Calculated properties

crystal & symmetry & case & functional & remark & result & experimental value \\
\hline
Sc2Ag2SnS6 & C2/m & neutral Ag-on-Sc antisite, 33-atom cell & r2SCAN+SOC & - & computed width of the largest electronic gap close to E$_F$ 0.647 eV; computed occupied-unoccupied gap 0.000 eV & - \\
monoclinic YCuS$_2$ & P2$_1$/c & calcium dopant on an yttrium site ($\mathrm{Ca_{Y}}$), 1/8 substitution & DFT (PBEsol) & - & computed width of the largest electronic gap close to E$_F$ 1.236 eV; computed occupied-unoccupied gap 0.000 eV & - \\
CuAlTe2 & I-42d & Ge substituting for Te, 25% Ge & HSE06 hybrid DFT & - & computed width of the largest electronic gap close to E$_F$ 1.419 eV; computed occupied-unoccupied gap 1.419 eV & undoped CuAlTe2 (I-42d): band gap = 2.06 eV \\
triclinic In$_2$Ga$_2$P$_3$As & P1 & cadmium dopant on a gallium site ($\mathrm{Cd_{Ga}}$) (site 3 of 4), 1/8 substitution & HSE06 hybrid DFT & - & computed width of the largest electronic gap close to E$_F$ 1.199 eV; computed occupied-unoccupied gap 0.000 eV & - \\
orthorhombic PbZrO$_3$ & - & - & r2SCAN+rVV10 & - & computed width of the largest electronic gap close to E$_F$ 3.159 eV; computed occupied-unoccupied gap 3.159 eV & - \\
high-pressure clinoenstatite (MgSiO$_3$) & C2/c & gallium dopant on a magnesium site ($\mathrm{Ga_{Mg}}$) (site 1 of 2), 1/12 substitution & HSE06 hybrid DFT & - & computed width of the largest electronic gap close to E$_F$ 4.295 eV; computed occupied-unoccupied gap 1.383 eV; net magnetic moment of the simulation cell (spin only) 1 μB; largest local magnetic moment (spin contribution) 0.272 μB & undoped MgSiO3 (enstatite, Pbca): band gap = 8.8 eV (300 K, normal-incidence specular reflectance) \\
tetragonal ScHf$_2$NbO$_8$ & I$\bar{4}$ & neutral hafnium vacancy ($\mathrm{V_{Hf}}$) (4-fold site), cell size N$_{atoms}$ = 24 & HSE06 hybrid DFT & doubtful & computed width of the largest electronic gap close to E$_F$ 2.141 eV & - \\
orthorhombic Ag$_2$HgSnS$_2$Te$_2$ & Fmm2 & gold dopant on a silver site ($\mathrm{Au_{Ag}}$), 1/8 substitution & r2SCAN0 & doubtful: the cells may differ in a second way, such as a distortion that only some of them made, so their differences needn't come from the stated change & computed width of the largest electronic gap close to E$_F$ 1.647 eV; computed occupied-unoccupied gap 1.647 eV & - \\
Zr$_2$SeTe$_3$ & - & atomically thin sheet & HSE12 & - & computed width of the largest electronic gap close to E$_F$ 0.362 eV; computed occupied-unoccupied gap 0.362 eV & - \\
pyrite-type SiN$_2$ & - & gallium dopant on a nitrogen site ($\mathrm{Ga_{N}}$), 1/32 substitution & DD-RSH-CAM & - & computed width of the largest electronic gap close to E$_F$ 2.429 eV; computed occupied-unoccupied gap 2.259 eV; net magnetic moment of the simulation cell (spin only) 2 μB; largest local magnetic moment (spin contribution) 0.155 μB & - \\
monoclinic B$_6$P$_5$Sb & Cm & germanium dopant on a phosphorus site ($\mathrm{Ge_{P}}$) (site 4 of 5), 1/10 substitution & GFN1-xTB (tight binding) & - & computed width of the largest electronic gap close to E$_F$ 1.093 eV; computed occupied-unoccupied gap 0.000 eV & - \\
orthorhombic CsCrI$_3$ & Pbcn & tellurium dopant on an iodine site ($\mathrm{Te_{I}}$) (site 1 of 2), 1/24 substitution & r2SCAN meta-GGA & - & computed width of the largest electronic gap close to E$_F$ 0.365 eV; computed occupied-unoccupied gap 0.000 eV & - \\
Ga4AlP3As2 & Cm & - & HSE06 hybrid DFT & - & computed width of the largest electronic gap close to E$_F$ 2.116 eV; computed occupied-unoccupied gap 2.116 eV & - \\
tetragonal CuAsO$_4$ & I$\bar{4}$ & - & DD-r2SCANH & - & computed width of the largest electronic gap close to E$_F$ 3.134 eV; computed occupied-unoccupied gap 2.588 eV & - \\
monoclinic ZnN$_6$ & C2 & - & HSE06 hybrid DFT & - & computed width of the largest electronic gap close to E$_F$ 5.009 eV; computed occupied-unoccupied gap 5.009 eV & - \\
ε-In$_2$S$_3$ & - & - & evGW0@r2SCAN & - & computed width of the largest electronic gap close to E$_F$ 1.305 eV; computed occupied-unoccupied gap 1.305 eV & In2S3 (I41/amd): band gap = 2.1 eV \\
monoclinic Ga$_4$VO$_8$ & C2/m & silicon dopant on a gallium site ($\mathrm{Si_{Ga}}$) (4-fold site), 1/8 substitution & GW (G0W0@r2SCAN) & - & computed width of the largest electronic gap close to E$_F$ 1.918 eV; computed occupied-unoccupied gap 1.898 eV & - \\
orthorhombic In$_4$AlP$_2$As$_3$ & Imm2 & - & RS-DDH & - & computed width of the largest electronic gap close to E$_F$ 0.908 eV; computed occupied-unoccupied gap 0.908 eV & - \\
rhombohedral Cu$_3$NbS$_3$Se & R3m & - & OFR2 & - & computed width of the largest electronic gap close to E$_F$ 1.615 eV; computed occupied-unoccupied gap 1.615 eV & - \\
orthorhombic Lu$_2$S$_2$Te & Immm & phosphorus dopant on a sulfur site ($\mathrm{P_{S}}$), 1/10 substitution & DD-r2SCANH & - & computed width of the largest electronic gap close to E$_F$ 1.518 eV; computed occupied-unoccupied gap 0.758 eV; net magnetic moment of the simulation cell (spin only) 1 μB; largest local magnetic moment (spin contribution) 0.473 μB & - \\
two-layer pseudowollastonite (CaSiO$_3$) & - & silver dopant on a calcium site ($\mathrm{Ag_{Ca}}$) (site 2 of 2), 1/6 substitution & r2SCAN meta-GGA & - & computed width of the largest electronic gap close to E$_F$ 3.636 eV; computed occupied-unoccupied gap 0.979 eV & - \\
monoclinic Cd$_2$P$_3$I & C2/c & tellurium dopant on an iodine site ($\mathrm{Te_{I}}$), 1/6 substitution & DFT-LDA & - & computed width of the largest electronic gap close to E$_F$ 0.917 eV; computed occupied-unoccupied gap 0.000 eV & undoped Cd2P3I (C2/c): band gap = 1.74 eV (powder) \\
CaCO$_3$-IIIb & - & neutral oxygen vacancy ($\mathrm{V_{O}}$) (site 4 of 6), cell size N$_{atoms}$ = 40 & DD-r2SCANH & - & computed width of the largest electronic gap close to E$_F$ 6.954 eV; computed occupied-unoccupied gap 6.954 eV & - \\
monoclinic Na$_5$NpO$_6$ & C2/m & neutral sodium vacancy ($\mathrm{V_{Na}}$) (site 2 of 3), cell size N$_{atoms}$ = 36 & LDA+U & - & computed width of the largest electronic gap close to E$_F$ 2.653 eV; computed occupied-unoccupied gap 0.000 eV & - \\